Computed values

Task: estimate the vdW-DF-cx result for InPCl6 (space group P312).
Answer: volume 25.3 Å³ per atom

Task: estimate the PBEsol+U+SOC result for CdHg3STe3 (space group R3m).
Answer: volume 31.7 Å³ per atom

Q: What does HSE06+D3(BJ) give for Zr2TiSSe5 (space group Cm) (at 2 GPa)?
A: The volume is 21.4 Å³ per atom.

Q: What does PBEsol give for CaZn2P2 (space group P-3m1) (+3% [11-20] uniaxial strain)?
A: The volume is 18.8 Å³ per atom.
Measurements on unstrained CaZn2P2 (P-3m1) find a volume of 19.31 Å³/atom (diffraction).